{"compound": "ZrSiTe/1L PtTe2 contact", "method": "r²SCAN+rVV10 with HSE06 band edges", "remark": "this method failed a lab check: a barrier's change between two contacts, against spectra", "barrier height Φ_Bn [eV]": 0.943, "barrier height Φ_Bp [eV]": -0.292}
{"compound": "rhombohedral LaAlO3(10-14)/BiAlO3(11-20)", "method": "r²SCAN+rVV10", "shortest interatomic distance across the interface [Å]": 1.87}
{"compound": "F-43m GaAs(100) on Pa-3 RuS2(100)", "method": "r²SCAN+rVV10 with HSE06 band edges", "valence band offset of GaAs with respect to RuS2 [eV]": 1.00, "conduction band offset of GaAs with respect to RuS2 [eV]": 0.560}
{"compound": "Si/Si0.9375Ge0.0625 on Si0.75Ge0.25(001)", "method": "HSE06 + spin-orbit coupling", "conduction band offset of Si0.9375Ge0.0625 with respect to Si [eV]": 0.0465, "valence band offset of Si with respect to Si0.9375Ge0.0625 [eV]": -0.0297, "calculated bandgap of Si [eV]": 0.961, "calculated bandgap of Si0.9375Ge0.0625 [eV]": 0.978}
{"compound": "MgSe/GaAs grown on In0.3125Ga0.6875As(110)", "method": "HSE06 + spin-orbit coupling", "remark": "this method failed a lab check: barrier for electrons", "conduction band offset of GaAs with respect to MgSe [eV]": -0.760}
{"compound": "ZnTe(110) on top of Lu2O3(110)", "method": "r²SCAN+rVV10 with HSE06 band edges", "valence band offset of ZnTe with respect to Lu2O3 [eV]": 2.43, "conduction band offset of ZnTe with respect to Lu2O3 [eV]": -1.25}
{"compound": "β-molybdenum diboride", "space_group": "R-3m", "experiment": "MoB2 (hexagonal, P6/mmm): formation enthalpy -96.3 kJ/mol (298 K)", "method": "r2SCAN meta-GGA", "formation energy from the elements [eV per atom]": -0.4}
{"compound": "monoclinic ZnCr3O4(0 0 1)", "space_group": "Cm", "method": "r2SCAN meta-GGA", "remark": "perhaps lowered by a distortion", "surface energy σ [J m⁻²]": 0.7}
{"compound": "Ba4Sb2O(001)/GeSe(001)", "method": "r²SCAN+rVV10", "work of separation [J m⁻²]": 0.604, "shortest interatomic distance across the interface [Å]": 2.68, "interface dipole potential step ΔV [eV]": -0.889}
{"compound": "Au(110)/ZnSe(110)", "method": "r²SCAN+rVV10", "remark": "this method failed a lab check: work of separation", "work of separation [J m⁻²]": 0.877}
{"compound": "hexagonal barium orthotitanate", "space_group": "P6_222", "experiment": "Ba2TiO4 (P21/c): volume 17.61 Å³/atom (diffraction)", "method": "r2SCAN meta-GGA", "volume per atom [Å3/atom]": 20}
{"compound": "TmAu(100)/TiO2(100) [P4_2/mnm]", "method": "r²SCAN+rVV10", "remark": "this method failed a lab check: work of separation", "work of separation [J m⁻²]": 2.76}
{"compound": "Y3Ge4(001) on top of BaSrTi2O6(100) [perovskite (110)]", "method": "r²SCAN+rVV10 with HSE06 band edges", "remark": "this method failed a lab check: a barrier's change between two metals on one substrate", "barrier height Φ_Bn [eV]": 0.0378, "barrier height Φ_Bp [eV]": 3.27}
{"compound": "MoO3(100)/MgO(100)", "method": "r²SCAN+rVV10", "work of separation [J m⁻²]": 0.363, "shortest interatomic distance across the interface [Å]": 2.38, "interface dipole potential step ΔV [eV]": 1.68}
{"compound": "TaSe2/1L PdSe2 contact", "method": "r²SCAN+rVV10", "work per unit area to rigidly separate the interface [J m⁻²]": 0.303, "sheet-to-surface distance [Å]": 3.10, "WF of the contact [eV]": 5.60, "vacuum level shift on adding the 2D layer [eV]": -0.176}
{"compound": "NaInS2(10-14)/NaHoS2(10-14)", "method": "r²SCAN+rVV10", "work of separation [J m⁻²]": 1.10, "shortest interatomic distance across the interface [Å]": 2.67, "interface dipole potential step ΔV [eV]": 0.401}